Computed values

1. NaLiNb2Se6 (space group R32), at 3 GPa: PW91 calculated band gap 0.00 eV
2. MoZrSe₄ (space group P6̄m2, No. 187), -1% biaxial strain parallel to (0001): LDA volume 21.4 Å³/atom
3. Ag₄VMn₃O₈ (space group P2/m, No. 10): r2SCAN calculated gap between filled and empty bands at the mesh's k-points, which can be wider than the band gap (0 if under 0.1 eV) 0.00 eV
4. CaBaHfZrO₆ (space group Pm, No. 6), +2% [100] uniaxial strain: r2SCAN lattice constant a 5.961 Å, lattice constant b 4.105 Å, lattice constant c 5.831 Å, density 6.324 g/cm³, mean distance to the nearest neighbour 2.149 Å, shortest distance from O to its first shell of neighbours 2.015 Å
5. In₂AlP₂As (space group P3m1, No. 156): r2SCAN transverse speed of sound in a polycrystal 2.891 km/s, elastic Debye temperature 328.9 K
6. HfZr3S8 (space group I-42m): LDA hole mass (harmonic mean over directions) 0.377 m_e
7. Tl2Ba2CuO6 (space group Cmce), -2.4% biaxial strain in the (001) plane: PBE (remark: doubtful) mean in-plane stress, positive in tension -3.479 GPa
8. BAl3Sb2As2 (space group Amm2): r2SCAN+D3(BJ) (remark: without LO-TO splitting) top optical phonon 504 cm-1
9. B2 TiZn: WC volume 14.7 Å³/atom
10. Pb₂ZrHfO₆ (space group R3m, No. 160), +0.8% [0001] uniaxial strain: r2SCAN lattice constant a 5.856 Å, lattice constant c 14.69 Å, density 8.906 g/cm³, mean distance to the nearest neighbour 2.112 Å, mean transverse strain -0.189 %
11. SnAs₂Se₄, nanosheet: rev-vdW-DF2 (remark: doubtful) ionization energy 5.55 eV
12. Ga₆P₅As (space group Cm, No. 8): r2SCAN (remark: doubtful) mean electron mass 0.31 m_e
13. wurtzite gallium(III) phosphide (space group P6₃mc, No. 186): PBEsol density 4.163 g/cm³, mean distance to the nearest neighbour 2.351 Å, lattice constant a 3.832 Å, lattice constant c 6.316 Å, mean distance from the P site to its 4 nearest neighbours 2.354 Å; vs experiment: GaP (P63mc): a = 3.842, c = 6.335 Å (nanostructure, synchrotron X-ray diffraction); GaP (zincblende, F-43m): density 4.13 g/cm³ (300 K)
14. Sr2PbZrO6 (space group Fm-3m): MS2 (remark: doubtful) hole mass (harmonic mean over directions) 1.301 m_e
15. Hf₂Zr₃TiN₆ (space group P3m1, No. 156): PET-OMAD-S (machine-learned potential) energy of formation -1.95 eV/atom
16. NbVN2 (space group Pmma), +1% biaxial strain in the (010) plane: PBE density of states within about 0.2 eV of the Fermi level 0.318 states/eV per atom, energy relative to the unstrained cell 3.915 meV/atom, mean in-plane stress, positive in tension 6.599 GPa
17. SiGe (space group Iba2, No. 45), +2.4% biaxial strain parallel to (001): GFN1-xTB (tight binding) density of states within about 0.2 eV of the Fermi level 0.060 states/eV per atom, energy relative to the unstrained cell 10.43 meV/atom, mean in-plane stress, positive in tension 3.048 GPa
18. LaPt₅ (space group P6/mmm, No. 191), [11̄00], [112̄0] shear strain component = +5.4%: PET-OMAD-S (machine-learned potential) energy relative to the unstrained cell 9.940 meV/atom, shear stress 3.241 GPa
19. AgCuPdSn (space group R3m, No. 160): AM05 density of states within about 0.2 eV of the Fermi level 0.330 states/eV per atom
20. TiWO5 (space group Pm), -1% biaxial strain in the (001) plane: r2SCAN calculated band gap 1.69 eV
21. Ta₂AlN₃ (space group Immm, No. 71), 8 GPa: PBEsol volume 9.6 Å³/atom
22. VTaO₄ (space group Cmc2₁, No. 36), 5 GPa: PBE calculated band gap 0.50 eV
23. w-BN (space group P63mc), +2% uniaxial strain along [0001]: PBEsol volume 6.0 Å³/atom; vs experiment: unstrained BN (F-43m): volume 5.91 Å³/atom (diffraction)
24. wurtzite zinc(II) sulfide (space group P6₃mc, No. 186): GW (G₀W₀@PBE) calculated smallest direct gap 3.405 eV; vs experiment: band gap 3.91 eV (2H, 2 K, gap at Gamma)
25. Cs₂LiLuCl₆ (space group R3̄m, No. 166): LDA hole mass (harmonic mean over directions) 1.739 m_e
26. cadmium(II) chloride (CdCl₂) (space group R3̄m, No. 166): LDA volume 23.4 Å³/atom; vs experiment: volume 24.94 Å³/atom (diffraction)
27. Zr₂TiNiSi₄ (space group Pm, No. 6), -1% biaxial strain parallel to (010): PBEsol longest distance from Ti to its first shell of neighbours 2.737 Å, strain normal to the (010) plane 0.882 %
28. cubic MnZrF6 (space group Fm-3m): PBE largest spin moment on one atom 4.590 μB
29. CdZnS₂ (space group P4̄m2, No. 115): PBE0 calculated band gap 3.34 eV
30. Nowotny–Juza lithium zinc nitride, +0.8% biaxial strain parallel to (110): HSE06@PBE calculated smallest direct gap 1.832 eV; vs experiment: unstrained LiZnN (F-43m): band gap 1.91 eV (at an unstated temperature)
31. Mg₃Zn₅Te₈ (space group Pm, No. 6): PET-MAD-S 1.6 (machine-learned potential) (remark: without LO-TO splitting) top optical phonon 286 cm-1
32. copper(I) chromite (CuCrO₂) (space group C2/m, No. 12): mBJ net moment 0.00 μB/atom